Simulation summary

When ZnSnSbBi (R3m, rhombohedral) is calculated with HSE06, the calculated band gap E_g is 0.00 eV.

We ran HSE06 on AlB2-type scandium diboride (+3% [0001] uniaxial strain) and found that its calculated band gap E_g is 0.00 eV. Measurements on unstrained ScB2 (P6/mmm) find a band gap of 0 eV (a metal, no gap).

We ran LDA on ordered Cs0.25Li0.75Br (Pm-3m, cubic) and found that its calculated band gap E_g is 2.77 eV.

When LaPdGa (Imm2) is calculated with PBEsol, the calculated band gap E_g is 0.00 eV.

When NbPd2Al3 (P4/mmm) is calculated with HSE06, the calculated band gap E_g is 0.00 eV.

We ran HISS on Ni2Ag4Ti2B (I4/mmm, tetragonal) and found that its calculated band gap E_g is 0.00 eV.

We ran HISS on Al3GaN2P2 (Cmm2) (remark: doubtful) and found that its calculated band gap E_g is 0.58 eV.

We ran HSE06 on Ba2AlIn3O8 (P3) and found that its calculated band gap E_g is 3.21 eV.

When NiCo3 (Pm-3m, cubic) (at 1.5 gigapascals) is calculated with HSE06, the calculated band gap E_g is 0.00 eV.

We ran HSE06 on ordered In0.2Ga0.8P (R3m, rhombohedral) and found that its calculated band gap E_g is 2.01 eV.

We ran HSE06 on Mo3AsP2 (P-6m2) and found that its calculated band gap E_g is 0.00 eV.

We ran WC on ZnMgSi2N4 (I-4, tetragonal) and found that its calculated band gap E_g is 3.21 eV.

We ran HSE06+D3(BJ) on HfZr2S2Se4 (P3m1) (at 6 GPa) and found that its calculated band gap E_g is 0.23 eV.

We ran LDA on AlBNP (Pmm2, orthorhombic) and found that its calculated band gap E_g is 0.00 eV.

We ran r²SCAN on ordered In0.8Ga0.2N (Imm2, orthorhombic) (remark: doubtful: the gap is so narrow that the bands may be crossed or inverted) and found that its calculated band gap E_g is 0.12 eV. When In0.8Ga0.2N (alloy, P63mc) is measured, the band gap is 0.98 eV (film, 10 K, photoluminescence).

We ran mBEEF on AgSrSi3 (I4mm, tetragonal) and found that its calculated band gap E_g is 0.00 eV.